First-principles data

Formula, Space group, System, Method, Remark, Result, experimental value
ordered Hf0.5Ti0.5MoC2, C2/m, -, PET-OMAD-S (machine-learned potential), without LO-TO splitting, maximum zone-center phonon frequency (no LO-TO splitting) 748 cm^-1, -
1T-SnSSe, -, under +0.75% of biaxial strain in the (0001) plane, HSE03, -, theoretical maximum gap around the Fermi energy 1.278 eV; theoretical HOMO-LUMO energy gap ΔE_HL 1.278 eV, "SnSSe (alloy, P-3m1): band gap = 1.59 eV (nanostructure, diffuse reflectance)"
Ag2Al5, R-3m, "neutral Al vacancy (site 1 of 3), 28-atom cell, Al-rich", PBEsol, -, defect formation energy 0.85 eV, -
ordered Ge1.5Si1.5C, P3m1, "(11-20) surface plane, 8.4 Å film", PBEsol, -, surface energy 0.56 J/m2, -
wurtzite ZnO, P63mc, "(10-10) surface, 11.2 Å film", PBE+rVV10L, doubtful: it includes the strain energy of another functional's geometry, surface energy 1.12 J/m2, -
cubic perovskite MgRbF3, -, -, PBE, -, unit-cell parameter a 4.129 Å; D_calc 3.933 g/cm3; average distance from each atom to its closest neighbor 2.236 Å; average distance d_avg from Mg to the 6 nearest atoms 2.065 Å, -
LiH2N, Fddd, -, PBE+D3(BJ), doubtful: it includes the strain energy of another functional's geometry, ΔH_f -0.57 eV atom⁻¹, "LiH2N (tetragonal, I-4): formation enthalpy = -182 kJ/mol (298 K)"
Co3Au, Pm-3m, -, PBEsol, -, density of states within about 0.2 eV of the Fermi energy 1.060 states/eV per atom; avg. Fermi velocity v_F 3.450 10⁵ m/s; DOS spin polarization near E_F -74.49 %; shear modulus (VRH average) 107.1 GPa; Young's modulus (Voigt–Reuss–Hill average) 275.3 GPa; C11 311.3 GPa, -
silver, Fm-3m, "(111) surface plane, 4.7 Å film", PBE+D3, doubtful, density of states within about 0.2 eV of the Fermi energy 0.294 states/eV per atom, -
Ba3Zn2As4, C2/m, "(010) surface plane, 4.5 Å film", PBE, -, average distance from each atom to its closest neighbor 2.689 Å; slab thickness between the outermost nuclei 2.783 Å; minimum atomic pair distance r_min 2.423 Å, -
CrBr3, -, sheet, PW91, -, net spin moment 0.75 μB/atom, -
Fe3Co2Ir2In, Pmmm, -, PBEsol, -, D_calc 12.43 g/cm3; average distance from each atom to its closest neighbor 2.522 Å; unit-cell parameter a 2.977 Å; b-axis lattice constant 4.171 Å; unit cell dimension c 8.444 Å; average distance d_avg from Ir to the 8 nearest atoms 2.574 Å, -
Hf2TiCN2, P-3m1, "neutral N-site vacancy, 24-atom cell", PBE, -, density of states within about 0.4 eV of the Fermi energy 0.345 states/eV per atom, -
Au4PbGe, I-4m2, -, r2SCAN, -, V/N 20.6 Å³/atom, -
orthorhombic cadmium stannate, -, "(010) surface plane, 5.0 Å film", PBEsol, -, EA 4.80 eV, -
ferroelectric orthorhombic zirconia, -, "(100) surface plane, 13.3 Å film", HSE06@PBE, -, EA 2.94 eV, ZrO2 (phase not stated): electron affinity = 2.4 eV
ordered Ga0.75Al0.25As, P3m1, "(11-20) surface plane, 4.0 Å film", LDA, doubtful: it includes the strain energy of another functional's geometry, surface energy 0.68 J/m2, -
NiCu6, C2/m, -, PET-OMat-S (machine-learned potential), -, ΔH_f 0.00 eV atom⁻¹, -
ordered Sn0.5Si0.5O2, Cmmm, "(010) surface plane, 12.9 Å film", HSE06@PBE, -, ionization energy 8.59 eV, -
WGeSi, C2/m, "(100) surface plane, 16.0 Å film", PBE, -, density of states within about 0.2 eV of the Fermi energy 0.547 states/eV per atom, -
WVC2, Pmm2, -, PBE, -, density of states within about 0.4 eV of the Fermi energy 0.642 states/eV per atom; shear modulus (VRH average) 190.4 GPa; Young's modulus (Voigt–Reuss–Hill average) 477.4 GPa; Poisson's ratio (Hill) 0.254, -
In3P2As, P-3m1, "neutral P self-interstitial, 24-atom cell, from the pure elements", LAK, doubtful: it includes the strain energy of another functional's geometry, defect formation energy 1.66 eV, -
CdI2-type magnesium iodide, -, "freestanding sheet, 2 layers", r2SCAN+D3(BJ), -, hole conductivity effective mass (directional harmonic mean) 0.710 m0, -
ordered Al0.5In0.25Ga0.25P0.75As0.25, Cm, -, r2SCAN+D3(BJ)-ATM, -, theoretical maximum gap around the Fermi energy 1.723 eV; theoretical HOMO-LUMO energy gap ΔE_HL 1.723 eV, -